{"compound": "Nb4Ga3Al", "space_group": "Pmm2", "method": "GGA-PBEsol", "θ_D from the mean sound velocity [K]": 422.3}
{"compound": "HfRhGe", "space_group": "Pnma, orthorhombic", "method": "GGA-PBEsol", "θ_D from the mean sound velocity [K]": 354.7, "measured": "HfRhGe (P-62m): Debye temperature = 310 K (single crystal, calorimetric, low-temperature specific heat in 1 T)"}
{"compound": "KAgH₃", "space_group": "I4/mmm, tetragonal", "method": "vdW-DF2", "θ_D from the mean sound velocity [K]": 246.9}
{"compound": "TlZnSbBr6", "space_group": "P312", "method": "GGA-PBEsol", "θ_D from the mean sound velocity [K]": 117.6}
{"compound": "Ag₇Cu", "space_group": "Fmmm, orthorhombic", "method": "r²SCAN", "θ_D from the mean sound velocity [K]": 220.7}
{"compound": "CsPO₂", "space_group": "P3₁21, trigonal", "method": "r²SCAN", "θ_D from the mean sound velocity [K]": 186.6}
{"compound": "Pt3Au2Ga2", "space_group": "R-3m", "method": "GGA-PBEsol", "θ_D from the mean sound velocity [K]": 175.0}
{"compound": "CaLi₂SiTe₄", "space_group": "I4̄2m, tetragonal", "method": "GGA-PBEsol", "θ_D from the mean sound velocity [K]": 166.0}